Calculated properties

Formula & Space group & System & Functional & Mean atomic volume [A^3/atom] & experimental value \\
\hline
GeS$_{2}$ & #122 & +2% equibiaxial strain in (100) & PBEsol+D3(BJ) & 22.1 & unstrained GeS2 (I-42d): volume = 22.88 Å³/atom (diffraction) \\